DFT results

We ran PBEsol on NbW5V2 (space group I4/mmm, tetragonal) and found that its min. optical phonon freq. at Γ (imag. as negative) is 139.6 cm⁻¹, its 300 K lattice-scattering resistivity in the basal plane is 4.220 μΩ·cm, its ρc (phonon-limited, 300 K) is 4.213 μΩ·cm, its total EPC strength λ is 0.208 and its conduction-electron mean free path at 300 K is 19.69 nm.

We ran MACE-MPA-0 (machine-learned potential) on KGaO2 (space group P63/mmc, hexagonal) and found that its mean atomic volume is 12.6 Å^3/atom. Experiment gives KGaO2 (Pbca) a volume of 15.07 Å³/atom (diffraction).

When ordered Ga0.25Al0.75P0.5Sb0.5 (space group Cm, monoclinic) is calculated with r2SCAN+SOC, the electron band mass is 0.23 mₑ.

We ran PBEsol on SrZrSi2O7 (space group C2, monoclinic) (biaxially strained by +1% in the (001) plane) and found that its min. optical phonon freq. at Γ (imag. as negative) is 49.25 cm⁻¹, its one-third of the trace of the high-frequency dielectric tensor is 3.431 and its orientationally averaged refractive index in the long-wavelength limit is 1.852.

We ran r2SCAN on Pb4Cd2SnTe7 (space group R3m, rhombohedral) (remark: doubtful: the gap is so narrow that the bands may be inverted) and found that its directionally averaged hole effective mass (harmonic mean) is 0.234 mₑ.

We ran PBEsol on MgVCl6 (space group R-3, rhombohedral) and found that its shear sound speed (polycrystalline) is 2.760 km/s and its Debye temperature from elastic constants is 327.7 K.

We ran r2SCAN+rVV10 on Sr2Au3Pb (space group R-3m, rhombohedral) and found that its formation energy is -0.56 eV per atom.

When ZrPdGeSi (space group Pmn21, orthorhombic) is calculated with PET-OMat-S (machine-learned potential), the formation energy is -0.56 eV per atom.

When ordered Mg0.2Cd0.8Te0.6S0.4 (space group Cm, monoclinic) is calculated with PBEsol, the mean atomic volume is 29.8 Å^3/atom.

We ran r2SCAN-L on Ag2TeBr4I2 (space group I4/m, tetragonal) (remark: doubtful: it includes the strain energy of another functional's geometry) and found that its formation energy is -0.38 eV per atom.

We ran LDA on SnSi4Ge2C (space group Pm, monoclinic) (remark: doubtful: it includes the strain energy of another functional's geometry) and found that its mixing enthalpy with respect to Pm SnSi6C and Pm SnGe6C is -1.083 meV per atom.

When CsRb3TlBr5 (space group P1, triclinic) is calculated with MACE-MPA-0 (machine-learned potential), the compression modulus is 12 GPa.

We ran PBEsol on GdScO3 (space group Pnma, orthorhombic) (uniaxial strain ε = -3% along [001]) and found that its mean atomic volume is 12.2 Å^3/atom. In the lab, unstrained GdScO3 (Pnma) shows a volume of 12.47 Å³/atom (diffraction).

When MgZn3Ge4O12 (space group C2) is calculated with rMS-RPBEl (remark: doubtful: it includes the strain energy of another functional's geometry), the mixing enthalpy with respect to C2/c MgGeO3 and C2/c ZnGeO3 is -2.142 meV per atom.

We ran r2SCAN on Zn2Sb2O7 (space group C2/c, monoclinic) and found that its min. optical phonon freq. at Γ (imag. as negative) is 39.58 cm⁻¹, its one-third of the trace of the high-frequency dielectric tensor is 3.607 and its orientationally averaged refractive index in the long-wavelength limit is 1.899.

We ran r2SCAN on Hf2PtNi (space group Amm2) and found that its formation energy is -0.84 eV per atom.